PET-OMat-S (machine-learned potential) gives W$_3$Ta$_2$NbPt$_6$ (space group C2/m, no. 12) a volume of 16.0 Å³/atom.

r2SCAN meta-GGA predicts that WMnFeAl (space group F$\bar{4}$3m, no. 216) has a volume of 12.3 Å³/atom.

PBEsol+D3 gives rock-salt SrSe a volume of 29.4 Å³/atom. Experimentally, SrSe (Fm-3m) has a volume of 30.23 Å³/atom (diffraction).

PET-OMAD-S (machine-learned potential) predicts that ordered GaP$_{0.5}$Sb$_{0.5}$ (space group Pmn2$_1$, no. 31) has a volume of 23.9 Å³/atom.